Calculated properties

In experiments on unstrained TiS2 (C6, P-3m1), the density is 3.27 g/cm³. In experiments on unstrained TiS2 (octahedral, P-3m1), a = 3.405, c = 5.69 Å. PBE+D3(BJ) predicts that titanium disulfide (P-3m1) (+3% (0001) biaxial strain) has a unit cell dimension a of 3.462 Å, a unit-cell parameter c of 5.435 Å, a crystal density of 3.296 g/cm^3, an average nearest-neighbor distance of 2.433 Å, a shortest Ti nearest-neighbour distance of 2.433 Å and a longest Ti bond length in the first coordination shell of 2.433 Å.

GGA-PBE predicts that strontium zirconate (Amm2) has a me* of 0.67 m_0.

LAK gives Mg2LaCo9 (R-3m) (remark: doubtful) a spin polarization near EF of -61.23 % and a largest local spin magnetic moment μ_spin of 1.827 μ_B.

GGA-PBEsol gives La3Ti2N3O4 (I-4m2) (pressurized to 4 GPa) a calculated direct gap Eg,dir of 0.937 eV.

HSE06@PBE gives ordered AlTe0.5Se0.25S0.25 (P3m1) (uniaxial strain ε = +2% along [1-100]) a calculated energy gap of 1.4 eV.

CHGNet 0.3.0 (machine-learned potential) gives NiVAs2 (Pmn2_1) (uniaxial strain ε = -0.8% along [100]) a volume per atom of 15 Å³/atom.

HSE06@PBE predicts that LaYAl2O6 (Imm2) (+1% biaxial strain in the (001) plane) has a calculated direct gap Eg,dir of 6.159 eV.

vdW-DF gives Mg3GeO4 (Cm) a me* of 0.48 m_0.

GGA-PBE gives Sr2RuTaO6 (P4/mmm) a magnetization M of 0.1 μB per atom.

EAM (force field) gives hcp Ru (P63/mmc) (+1.12% shear strain between [0001] and [1-100]) a lowest q = 0 optical phonon frequency ν_opt (minus sign if imaginary) of 159.0 1/cm.

HSE06 hybrid DFT predicts that a 2D sheet of YSb3Te6 has a calculated direct gap Eg,dir of 1.602 eV.

GGA-PBEsol predicts that TiSnS4 (Pc) has a volume per atom of 19 Å³/atom.

GGA-PBE predicts that TaSi3C2Ge2 (Pm) (uniaxial strain ε = +1.6% along [100]) has a unit cell dimension a of 5.212 Å, a length of lattice vector b of 2.979 Å, a unit-cell parameter c of 7.602 Å, a crystal density of 6.114 g/cm^3, an average nearest-neighbor distance of 2.059 Å and a shortest C nearest-neighbour distance of 1.825 Å.

MACE-MPA-0 (machine-learned potential) gives ordered Ta0.5Nb0.5STe (P3m1) (remark: doubtful: it includes the strain energy of another functional's geometry) a formation enthalpy of -0.7 eV atom⁻¹.

DFT-LDA gives ordered In0.5Ga0.5As0.5Sb0.5 (R3m) (-1.5% (0001) biaxial strain) a perpendicular strain ε⊥ along the (0001) normal of 0.972 %.

SevenNet-l3i5 (machine-learned potential) gives TiMoN2 (P4/mmm) a formation enthalpy of -1.0 eV atom⁻¹.

HSE06@PBE predicts that aluminum thiophosphate (P-42c) (+1% (001) biaxial strain) has a calculated energy gap of 3.5 eV.

r2SCAN+D3(BJ) predicts that Pt3Se2Te4 (C2/m) (C2/m chemical order, 39% hetero-pairs) has a crystal density of 9.678 g/cm^3, an average nearest-neighbor distance of 2.609 Å, a unit cell dimension a of 12.68 Å, a length of lattice vector b of 3.940 Å, a unit-cell parameter c of 8.663 Å and an angle β between the conventional lattice vectors a and c of 96.00 deg.

mBJ gives TiWO5 (C2) (remark: doubtful) a directionally averaged hole effective mass (harmonic mean) of 3.810 m_0.

GGA-PBEsol predicts that nickel tantalate (P-1) has a longest Ta bond length in the first coordination shell of 2.295 Å.

PET-OMat-S (machine-learned potential) predicts that BaSr2Cl6 (P-6) (-3% (0001) biaxial strain) has a volume per atom of 27 Å³/atom.

In the lab, unstrained In0.5Ga0.5P (alloy) shows a band gap of 1.99 eV (13 K, direct). vdW-DF predicts that ordered In0.5Ga0.5P (P3m1) (+1.5% (0001) biaxial strain) has a calculated energy gap of 0.2 eV.

Measurements on VSi2 (P6422) find a volume of 12.82 Å³/atom (diffraction). vdW-DF-cx predicts that C40 vanadium disilicide has a volume per atom of 13 Å³/atom.

GGA-PBEsol gives ordered InP0.5As0.5 (P-4m2) (applied [110]–[001] shear of +2.4%) (remark: without LO-TO splitting) a maximum zone-center phonon frequency (no LO-TO splitting) of 300 1/cm.

In the lab, unstrained TiO2 (P42/mnm) shows a volume of 10.39 Å³/atom (300 K, diffraction). Buckingham (force field) gives rutile TiO2 (P42/mnm) (+3% uniaxial strain along [001]) a volume per atom of 10 Å³/atom.

GGA-PBE predicts that strontium iodide (Fm-3m) has a polycrystalline shear modulus in the Voigt-Reuss-Hill approximation of 6.88 GPa, a VRH Young's modulus of 18.68 GPa, a C11 of 47.52 GPa, a C12 of 8.88 GPa and a C44 of 2.85 GPa.

DFT-LDA gives PtNiTe2 (R3m) (+0.75% (0001) biaxial strain) a volume per atom of 21 Å³/atom.

PET-OMat-S (machine-learned potential) gives TiTa6 (R-3) (+1.5% (0001) biaxial strain) an E_strain of 4.315 meV atom⁻¹ and a mean in-plane normal stress in the tension-positive convention of 2.585 GPa.

GGA-PBEsol predicts that CaMg14Ta (P-6m2) has a lowest q = 0 optical phonon frequency ν_opt (minus sign if imaginary) of 65.54 1/cm.

Experiment gives unstrained GaN (P63mc) a highest zone-centre phonon of 692 cm⁻¹ (300 K, inelastic x-ray scattering). r2SCAN meta-GGA predicts that wurtzite GaN (P63mc) (-1% biaxial strain in the (0001) plane) (remark: without LO-TO splitting) has a maximum zone-center phonon frequency (no LO-TO splitting) of 706 1/cm.

GGA-PBE predicts that Sr2RuNbO6 (I4/m) has a density of electronic states g(E) within roughly 0.2 eV on either side of the Fermi level of 0.352 states/eV per atom, a spin polarization near EF of -62.53 % and a largest local spin magnetic moment μ_spin of 0.629 μ_B.

GGA-PBE gives Na2AgBi3S6 (C2/m) (+1% (001) biaxial strain, out-of-plane dimension fixed) a me* of 0.24 m_0.